Task: estimate the HSE06 result for ordered PbS0.5Se0.5 in I4_1/amd.
Answer: calculated band gap 0.8 eV
As measured, PbS0.5Se0.5 (alloy, Fm-3m) has a band gap of 0.33 eV (300 K).

Q: What does HISS+SOC give for MgCdZn2Se2S2 in Cm?
A: The calculated band gap is 2.9 eV.

Task: estimate the r2SCAN result for SrIn2O4 in Ama2 (under biaxial strain of +0.75% in the (001) plane).
Answer: electron effective mass 0.33 m₀

Task: estimate the SevenNet-0 (machine-learned potential) result for Y2CoMnCSi2 in Cm.
Answer: average volume per atom 16 Å³/atom

Task: estimate the optB88-vdW result for C4Cl6Ge2O4Ru in P2_1/c (remark: doubtful).
Answer: electron effective mass 3.35 m₀

Task: estimate the OFR2 result for NbPtS2Se2 in Pm (under an applied pressure of 4 GPa).
Answer: D(E) averaged from about 0.2 eV below to about 0.2 eV above EF 0.460 states/eV per atom

Q: What does LDA give for Ba2SOCl2 in C2 (remark: doubtful)?
A: The hole effective mass (harmonic mean over directions) is 2.323 m₀.

Task: estimate the WC result for Zr4TiCrN6 in C2/m (remark: doubtful: it includes the strain energy of another functional's geometry).
Answer: ΔEf -1.7 eV atom⁻¹